Simulation summary

## MoSTe, sheet
r2SCAN meta-GGA results
remark: doubtful
electron affinity χ: 5.33 eV

## rhombohedral Li$_2$TaNbO$_6$ [R3, rhombohedral], +3.6% biaxial (0001) strain at constant perpendicular cell length
GGA-PBE results
average nearest-neighbor distance ⟨d$_{NN}$⟩: 1.974 angstrom
min. Ta–1NN distance: 1.915 angstrom
maximum first-shell bond length around tantalum: 2.145 angstrom

## monoclinic ordered Hf$_{0.25}$Ti$_{0.75}$O$_2$ [Pm, monoclinic]
GGA-PBE results
volume per atom: 17.9 Å³/atom

## tetragonal NiCuAl$_2$ [P4/mmm, tetragonal]
PET-OMat-S (machine-learned potential) results
remark: without LO-TO splitting
highest Γ-point phonon frequency: 346 cm-1

## ZnB2CSi [No. 31], under 4.5 GPa pressure
GGA-PBEsol results
lattice parameter a: 2.845 angstrom
lattice constant b: 10.32 angstrom
c: 3.873 angstrom
crystal density: 3.711 g/cc
average nearest-neighbor distance ⟨d$_{NN}$⟩: 1.834 angstrom
min. B–1NN distance: 1.585 angstrom

## orthorhombic CaInCo$_2$Al$_8$ [Cmmm, orthorhombic]
MACE-MPA-0 (machine-learned potential) results
heat of formation: -0.29 eV per atom

## monoclinic Cu$_2$ScAlO$_4$ [C2/m, monoclinic]
SevenNet-l3i5 (machine-learned potential) results
softest optical mode frequency at q = 0 (negative if unstable): 96.47 cm-1

## SrCaTi2O6 [I-42m], +3% shear strain between [100] and [001]
vdW-DF2 results
effective mass of electrons: 0.82 m0

## orthorhombic SrSi$_2$ [Pnma, orthorhombic]
PET-MAD-S 1.6 (machine-learned potential) results
remark: without LO-TO splitting
highest Γ-point phonon frequency: 513 cm-1

## orthorhombic ordered TiGa$_{0.5}$Al$_{0.5}$ [Pmmm, orthorhombic], under biaxial strain of +2% in the (001) plane
GGA-PBEsol results
density of states within about 0.2 eV of the Fermi energy: 0.846 states/eV per atom
total energy per atom referenced to zero strain: 8.654 meV atom⁻¹
average in-plane stress (σ$_{xx}$ + σ$_{yy}$)/2 (tensile > 0): 4.382 GPa

## orthorhombic YScAl$_2$N$_4$ [Pmmm, orthorhombic]
GGA-PBEsol results
lattice parameter a: 3.122 angstrom
lattice constant b: 4.454 angstrom
c: 6.275 angstrom
crystal density: 4.640 g/cc
average nearest-neighbor distance ⟨d$_{NN}$⟩: 2.175 angstrom

## monoclinic Ga$_3$AlB$_2$N$_6$ [Cm, monoclinic]
rev-vdW-DF2 results
effective mass of electrons: 0.34 m0

## L12 PdPt$_3$
GGA-PBEsol results
heat of formation: -0.03 eV per atom

## β-Sn [I4$_1$/amd, tetragonal], under uniaxial strain of -0.8% in the [110] direction
MS2 results
density of states within about 0.2 eV of the Fermi energy: 0.490 states/eV per atom
⟨v$_F$⟩: 12.58 10⁵ m/s

## C54 TiSi$_2$, under uniaxial strain of +0.75% in the [010] direction
GGA-PBEsol results
volume per atom: 13.9 Å³/atom
experimental value: unstrained TiSi2 (Fddd): volume 14.14 Å³/atom (diffraction)

## In2GaAsSb2 [Imm2], +2.25% uniaxial strain along [010]
GGA-PBE results
maximum first-shell bond length around antimony: 2.895 angstrom
mean lateral strain ε$_{lat}$: -0.566 %

## monoclinic Pt$_3$LiPd [P2/m, monoclinic]
GGA-PBE results
density of states within about 0.4 eV of the Fermi energy: 0.823 states/eV per atom

## HfZrO4 [P21/m]
DFT-LDA results
volume per atom: 10.7 Å³/atom

## monoclinic CsV$_3$O$_8$ [P2$_1$/m, monoclinic]
PBE+U results
magnetic moment per atom: 0.00 μ_B/atom

## AlAs
DFT-LDA results
average electronic part of the relative permittivity: 9.564
experimental value: electronic permittivity 8.16 (sphalerite, extrapolated to high frequency)

## YMn4C4 [P42/nmc, no. 137]
GGA-PBE results
magnetic moment per atom: 0.00 μ_B/atom

## Co4InTl [P-6m2], at 6 GPa
GGA-PBE results
computed E$_g$: 0.00 eV

## VWO5 [Pmn21]
GGA-PBEsol results
magnetic moment per atom: 0.11 μ_B/atom

## tetragonal SrHfO$_3$ [I4/mcm, tetragonal]
AM05 results
computed E$_g$: 4.08 eV
experimental value: SrHfO3 (cubic perovskite, Pm-3m): band gap 6.1 eV